Calculated properties

1. Ti4SnGeN2 [P-6m2]: r²SCAN volume 13.5 Å³/atom
2. tetragonal Li4MgPt2Al [P-4m2, no. 115]: r²SCAN volume 14.4 Å³/atom
3. triclinic La3NiGeS7 [P1, no. 1]: r²SCAN volume 22.9 Å³/atom
4. C15 HfCo2 [Fd-3m, no. 227]: r²SCAN volume 13.6 Å³/atom; vs experimental value: volume 13.68 Å³/atom (diffraction)
5. orthorhombic La5Ni2In4 [Pbam, no. 55]: r²SCAN volume 26.8 Å³/atom
6. orthorhombic Mg3Ga2 [Immm, no. 71]: r²SCAN volume 20.0 Å³/atom
7. cubic ZnGa5O8 [F-43m, no. 216]: r²SCAN volume 10.6 Å³/atom
8. Y2Fe3Ru [P63/mmc]: r²SCAN volume 17.1 Å³/atom
9. ThI2Cl2 [C2/m]: r²SCAN+rVV10 volume 37.8 Å³/atom
10. rhombohedral LaSc2Pt4Al [R-3m, no. 166]: r²SCAN volume 19.3 Å³/atom
11. orthorhombic Ti2Ga3Al [Cmmm, no. 65]: r²SCAN volume 15.4 Å³/atom
12. Zn2B2O5 [P-1]: r²SCAN volume 9.6 Å³/atom
13. hexagonal YCrGe3 [P63/mmc, no. 194]: r²SCAN volume 18.5 Å³/atom
14. tetragonal CaIrIn5 [P4/mmm, no. 123]: r²SCAN volume 23.3 Å³/atom
15. monoclinic Ni3Bi4 [C2/m, no. 12]: r²SCAN volume 21.5 Å³/atom
16. Ti3MoZn2 [P4/mmm]: r²SCAN volume 15.6 Å³/atom